- LaH₂Br (R-3m): PET-MAD-S 1.6+D3(BJ) (machine-learned potential) atomic volume 18.5 Å3/atom
- SnLu₂ (P6₃/mmc): SevenNet-0 (machine-learned potential) atomic volume 26.3 Å3/atom
- CdO (Pm-3n): LDA atomic volume 19.4 Å3/atom [experiment: CdO (Fm-3m): volume 12.95 Å³/atom (diffraction)]
- rutile-type CaCl₂: PBEsol atomic volume 27.8 Å3/atom [experiment: CaCl2 (Pnnm): volume 28.09 Å³/atom (diffraction)]
- Sn2S3Se (Pmn21): r2SCAN+D3(BJ) atomic volume 23.9 Å3/atom
- Mo₃V₃Si₂ (R32): PBEsol atomic volume 13.4 Å3/atom
- Si₂Sb₂TeSe₅ (P1), under 1 GPa pressure: rVV10 atomic volume 27.4 Å3/atom
- NbTi₂B₂ (P4/mbm): rev-vdW-DF2 atomic volume 12.0 Å3/atom
- SnCa₂O₄ (P2₁/m), under 4 GPa pressure: r2SCAN atomic volume 14.9 Å3/atom [experiment: SnCa2O4 (Pbam) at ambient pressure: volume 13.02 Å³/atom (diffraction)]
- CdAgZr₂ (P4/mmm): rev-vdW-DF2 atomic volume 20.3 Å3/atom
- Cd₂MgTe₃ (Cmc2₁): CAM-B3LYP atomic volume 34.8 Å3/atom
- ZrTiSnSe6 (P3m1), +1.5% uniaxial strain along [0001]: rVV10 atomic volume 25.6 Å3/atom
- Sn₂MoHfS₈ (C2/m): HSE06 atomic volume 23.1 Å3/atom
- V₂GeSn (Pmm2): PET-OMAD-S (machine-learned potential) atomic volume 18.8 Å3/atom
- WSeCl₄ (P-1): HSE06+D3(BJ) atomic volume 25.5 Å3/atom
- V2In (I4/mmm), -2% biaxial strain in the (001) plane: N12 atomic volume 15.4 Å3/atom
- GaFe (Pm-3m): WC atomic volume 11.9 Å3/atom [experiment: GaFe (R-3m): volume 13.33 Å³/atom (diffraction)]
- Zn₃MgSe₂Te₂ (P3m1), -1.2% biaxial strain parallel to (0001): HSE06 atomic volume 26.6 Å3/atom
- GaP (P-6m2): rSCAN atomic volume 17.4 Å3/atom [experiment: GaP (F-43m): volume 20.24 Å³/atom (diffraction)]
- trigonal ZrLi₂F₆: MS0 atomic volume 10.9 Å3/atom [experiment: volume 11.09 Å³/atom (diffraction)]
- Zn₄FeMn (P4/mmm), under uniaxial strain of +1.6% in the [100] direction: r2SCAN atomic volume 13.7 Å3/atom
- In₁₂Mn (Im-3): HSE06 (remark: doubtful) atomic volume 25.7 Å3/atom
- TiMgBaSe₄ (P4/nbm): r2SCAN atomic volume 31.6 Å3/atom
- Ga₃InN₄ (P-43m): r2SCAN atomic volume 12.4 Å3/atom
- AgCaSrAs (F-43m): r2SCAN atomic volume 26.1 Å3/atom
- AuNi₂Pt₃ (P4/mmm): SevenNet-0 (machine-learned potential) atomic volume 14.7 Å3/atom
- Sn₄Ni₃ (C2/m), under 15 GPa pressure: PBEsol atomic volume 15.8 Å3/atom [experiment: Sn4Ni3 (C2/m) at ambient pressure: volume 17.86 Å³/atom (diffraction)]
- ZnK₃F₆ (P-1), -1.5% biaxial strain parallel to (001): r2SCAN+D3(BJ) atomic volume 15.8 Å3/atom
- TiPbS₃ (P4mm): HSE06 atomic volume 24.7 Å3/atom
- Fe2Ga2Ge (P-3m1): HSE06 (remark: not the ground state) atomic volume 15.7 Å3/atom
- CoMnEuP₂ (I-4m2): PET-OMat-S (machine-learned potential) atomic volume 15.6 Å3/atom
- CdMgSe₂ (P-4m2), +1.5% biaxial strain parallel to (100): PBEsol atomic volume 27.5 Å3/atom